ordered NbAs0.5P0.5 (space group Imm2, #44), (010) surface, film 6.8 angstroms in thickness by WC+SOC → D(E) averaged from about 0.2 eV below to about 0.2 eV above E_F 0.576 states/eV per atom
ordered Ta0.5Nb0.5C (space group P-6m2, #187), (11-20) surface, film 9.2 angstroms in thickness by PBEsol → D(E) averaged from about 0.2 eV below to about 0.2 eV above E_F 0.568 states/eV per atom
Al4Ni3 (space group C2/m, #12), (001) surface, film 13.6 angstroms in thickness by vdW-DF-cx (remark: doubtful) → D(E) averaged from about 0.2 eV below to about 0.2 eV above E_F 0.510 states/eV per atom
Li2AgAl (space group F-43m), (110) surface, 6.6 Å film by PBEsol → D(E) averaged from about 0.2 eV below to about 0.2 eV above E_F 0.422 states/eV per atom
AsLiMn (space group P4/nmm, #129) by r2SCAN (remark: not the ground state) → D(E) averaged from about 0.2 eV below to about 0.2 eV above E_F 0.562 states/eV per atom, spin polarisation near the Fermi level 4.70 %, maximum site-projected spin moment 3.247 μ_B; vs experimental value: AsLiMn (tetragonal, antiferromagnetic, P4/nmm): ordered moment = 3.72 μB (for Mn, 1.6 K, neutron powder diffraction)
SeTeZr (space group P3m1, #156), sheet, 1 monolayer by PBEsol → D(E) averaged from about 0.2 eV below to about 0.2 eV above E_F 0.269 states/eV per atom
AlBP2 (space group C2/m, #12), (100) surface, film 11.8 angstroms in thickness by PBEsol → D(E) averaged from about 0.2 eV below to about 0.2 eV above E_F 0.226 states/eV per atom
Ni2GeSi (space group P21/m), (010) surface, 3.4 Å film by WC → D(E) averaged from about 0.2 eV below to about 0.2 eV above E_F 0.650 states/eV per atom
N3Ti2Zr (space group I4/mmm, #139), (110) surface, film 4.4 angstroms in thickness by LDA → D(E) averaged from about 0.2 eV below to about 0.2 eV above E_F 0.496 states/eV per atom
CoCuSi2 (space group Pmc21, #26), (010) surface, film 11.5 angstroms in thickness by LDA → D(E) averaged from about 0.2 eV below to about 0.2 eV above E_F 0.502 states/eV per atom
CrB-type BNb (space group Cmcm, #63), (001) surface, film 7.9 angstroms in thickness by vdW-DF-C09 (remark: doubtful) → D(E) averaged from about 0.2 eV below to about 0.2 eV above E_F 0.287 states/eV per atom
CNbTa (space group P3m1, #156), (11-20) surface, film 4.7 angstroms in thickness by PBE → D(E) averaged from about 0.2 eV below to about 0.2 eV above E_F 0.842 states/eV per atom
Ge4Si2Ta3 (space group C222, #21), (001) surface, film 20.0 angstroms in thickness by r2SCAN → D(E) averaged from about 0.2 eV below to about 0.2 eV above E_F 0.524 states/eV per atom
fluorite-type CoSi2 (space group Fm-3m), (110) surface, 11.3 Å film by PBEsol → D(E) averaged from about 0.2 eV below to about 0.2 eV above E_F 0.462 states/eV per atom
HfZr3 (space group P63/mmc), (0001) surface, 10.2 Å film by PBE → D(E) averaged from about 0.2 eV below to about 0.2 eV above E_F 1.455 states/eV per atom
WMoN2 (space group Imm2), (100) surface, 7.2 Å film by r2SCAN → D(E) averaged from about 0.2 eV below to about 0.2 eV above E_F 0.570 states/eV per atom
Mo2Ti (space group Fmmm, #69) by r2SCAN → D(E) averaged from about 0.2 eV below to about 0.2 eV above E_F 0.977 states/eV per atom, average electron speed at the Fermi level 4.724 10⁵ m/s
ordered Ta0.5Nb0.5Ru (space group P2/m, #10) by r2SCAN → D(E) averaged from about 0.2 eV below to about 0.2 eV above E_F 0.463 states/eV per atom
CrO2, (001) film, about 7 Å thick by PBEsol → D(E) averaged from about 0.2 eV below to about 0.2 eV above E_F 0.170 states/eV per atom, spin polarisation near the Fermi level 83.49 %, maximum site-projected spin moment 2.611 μ_B
ZrS, (110) film, about 8 Å thick by PW91 → D(E) averaged from about 0.2 eV below to about 0.2 eV above E_F 0.562 states/eV per atom
Ag, (111) film, about 9 Å thick by PBEsol → D(E) averaged from about 0.2 eV below to about 0.2 eV above E_F 0.306 states/eV per atom
Co2HgTi (space group Fm-3m, #225), (110) surface, film 8.6 angstroms in thickness by LDA → D(E) averaged from about 0.2 eV below to about 0.2 eV above E_F 0.985 states/eV per atom
AsClCuSc (space group R3m, #160), sheet, 1 monolayer by PBE+D3(BJ) → D(E) averaged from about 0.2 eV below to about 0.2 eV above E_F 0.979 states/eV per atom
AgMg3 (space group P63/mmc, #194), (0001) surface, film 12.2 angstroms in thickness by PBEsol (remark: doubtful) → D(E) averaged from about 0.2 eV below to about 0.2 eV above E_F 0.410 states/eV per atom
AgCu4Ni (space group Cm, #8) by PBE → D(E) averaged from about 0.2 eV below to about 0.2 eV above E_F 0.419 states/eV per atom
C2TiW (space group R-3m, #166), (11-20) surface, film 9.1 angstroms in thickness by r2SCAN+rVV10 → D(E) averaged from about 0.2 eV below to about 0.2 eV above E_F 0.330 states/eV per atom
Ti2AlC MAX phase (space group P63/mmc), (10-10) surface, 13.3 Å film by PBE → D(E) averaged from about 0.2 eV below to about 0.2 eV above E_F 0.591 states/eV per atom
BiGaNi2 (space group Pmc21, #26) by PBEsol → D(E) averaged from about 0.2 eV below to about 0.2 eV above E_F 0.344 states/eV per atom, G_H 40.37 GPa, modulus of elasticity (Hill average) 108.1 GPa
NSr2 (space group R-3m, #166), (11-20) surface, film 9.6 angstroms in thickness by PBE → D(E) averaged from about 0.2 eV below to about 0.2 eV above E_F 0.411 states/eV per atom
Pt2Si3 (space group P63/mmc, #194), (0001) surface, film 12.1 angstroms in thickness by r2SCAN → D(E) averaged from about 0.2 eV below to about 0.2 eV above E_F 0.288 states/eV per atom
Se2V (space group P-3m1, #164), sheet, 4-layer slab by PBE+D3(BJ) (remark: not the ground state) → D(E) averaged from about 0.2 eV below to about 0.2 eV above E_F 0.650 states/eV per atom, spin polarisation near the Fermi level -2.82 %, maximum site-projected spin moment 0.446 μ_B
FeSi-type CrSi by PBEsol → D(E) averaged from about 0.2 eV below to about 0.2 eV above E_F 1.048 states/eV per atom